First-principles data

We ran MS2 on Zr$_{4}$AlSiC$_{2}$ (P$\bar{6}$m2) and found that its theoretical bandgap is 0.00 eV.
When C$_{5}$H$_{5}$N$_{3}$S (P$\bar{1}$) is calculated with DD-r²SCANH, the theoretical bandgap is 4.49 eV.
We ran r2SCAN on MgAu$_{2}$F$_{8}$ (I422) and found that its theoretical bandgap is 2.06 eV.
When V$_{3}$W$_{6}$Mo$_{2}$ (C2/m) is calculated with HSEsol, the theoretical bandgap is 0.00 eV.
We ran r2SCAN on Pb$_{7}$SSe$_{4}$Te$_{2}$ (R$\bar{3}$m) (uniaxially strained by +1.6% along [11$\bar{2}$0]) and found that its theoretical bandgap is 0.70 eV.
When NbSn$_{3}$SSe$_{7}$ (P3m1) is calculated with HSE06+D3(BJ), the theoretical bandgap is 0.00 eV.
When Ti5Co3 (P4/mmm) (at 3 GPa) is calculated with r2SCAN, the theoretical bandgap is 0.00 eV.
We ran HISS on Ta$_{3}$W$_{3}$Mo$_{2}$ (Immm) (uniaxially strained by +2.4% along [001]) and found that its theoretical bandgap is 0.00 eV.
We ran EV93 on ordered CdBe$_{3}$S$_{2.5}$Te$_{1.5}$ (P3m1) and found that its theoretical bandgap is 0.33 eV.
When Zr3VSi4C8 (P1) is calculated with TM, the theoretical bandgap is 0.00 eV.
When Ga$_{7}$P$_{2}$AsSb$_{4}$ (R3m) is calculated with HSE06, the theoretical bandgap is 0.00 eV.
When Hf2SSe3 (P3m1) (-3% biaxial strain in the (0001) plane, other dimensions held) is calculated with rev-vdW-DF2, the theoretical bandgap is 0.00 eV. As measured, unstrained Hf2SSe3 (alloy, P-3m1) has a band gap of 1.35 eV (300 K, optical absorption edge).
When kesterite-type CZGS (uniaxially strained by -1% along [110]) is calculated with HSE06, the theoretical bandgap is 1.98 eV. As measured, unstrained Cu2ZnGeS4 (kesterite, I-4) has an optical gap of 1.85 eV (powder, 298 K, direct-transition Tauc plot, synthesized with 5% sulfur excess, diffuse reflectance).
We ran SCAN on AuSbSe (C2/m) and found that its theoretical bandgap is 0.00 eV.
We ran HSE06 on tin sesquisulfide (R$\bar{3}$m) and found that its theoretical bandgap is 0.38 eV. Experimentally, Sn2S3 (Pnma) has a band gap of 1.1 eV (single crystal, XPS and inverse photoemission).
When Fr$_{2}$HfCl$_{6}$ (P$\bar{3}$m1) is calculated with r2SCAN, the theoretical bandgap is 4.67 eV.
When CaMgGe (P$\bar{6}$2m) (uniaxially strained by +0.8% along [0001]) is calculated with HSE06, the theoretical bandgap is 0.30 eV.
When Hf$_{3}$Rh (Pm$\bar{3}$n) is calculated with PBEsol, the theoretical bandgap is 0.00 eV.
When Bi$_{2}$SbTe$_{3}$ (P$\bar{3}$m1) (uniaxially strained by -4.5% along [0001]) is calculated with HSEsol, the theoretical bandgap is 0.00 eV.
When tungsten (Fd$\bar{3}$m) (+2.25% (001) biaxial strain, out-of-plane dimension fixed) is calculated with LDA, the theoretical bandgap is 0.00 eV. When unstrained W (Im-3m) is measured, the band gap is 0 eV (a metal, no gap).
When antimony selenobromide (P3m1) (ordered P3m1 structure with 25% unlike-atom pairs) is calculated with HSE06+D3(BJ), the theoretical bandgap is 0.00 eV. Experimentally, SbSeBr (Pnma) has a band gap of 1.92 eV (single crystal, photoconductivity spectrum).
We ran PBEsol on Pb$_{4}$Sn$_{3}$S$_{7}$ (Imm2) (uniaxially strained by -4.5% along [100]) and found that its theoretical bandgap is 0.00 eV.
When C$_{6}$H$_{3}$I$_{2}$NSe$_{3}$ (P$\bar{1}$) is calculated with HSE06+D3(BJ), the theoretical bandgap is 0.66 eV.
When 3R graphite (carbon) (uniaxially strained by -1.5% along [11$\bar{2}$0]) is calculated with HSEsol, the theoretical bandgap is 0.00 eV. When unstrained C (diamond, Fd-3m) is measured, the band gap is 5.5 eV (298 K).
We ran MGGAC on C$_{17}$H$_{22}$O$_{5}$S (P1) (under 3 GPa pressure) and found that its theoretical bandgap is 3.72 eV.
When YbZn (Pm$\bar{3}$m) (cell parameters taken from YbPt) is calculated with LDA, the theoretical bandgap is 0.00 eV.
We ran PBE0 on ordered PbZr$_{0.5}$Ti$_{0.5}$O$_{3}$ (Pmm2) and found that its theoretical bandgap is 4.13 eV.
When Hf2MoWO10 (Pm) (+1% biaxial strain in the (001) plane) is calculated with HSE06@PBE, the theoretical bandgap is 2.62 eV.
We ran HSEsol on Y$_{2}$AuCu (Pmc2$_{1}$) (cell parameters taken from La$_{2}$AuCu) and found that its theoretical bandgap is 0.00 eV.
When Zr$_{2}$TiGa$_{3}$ (P4/mmm) is calculated with HSE06, the theoretical bandgap is 0.00 eV.
When ordered YSc$_{0.5}$In$_{0.5}$N$_{2}$ (Fmmm) is calculated with PBEsol, the theoretical bandgap is 0.75 eV.
When NaLiGeTeO$_{6}$ (R3) (+2% (0001) biaxial strain) is calculated with GW (G₀W₀@r²SCAN), the theoretical bandgap is 5.75 eV.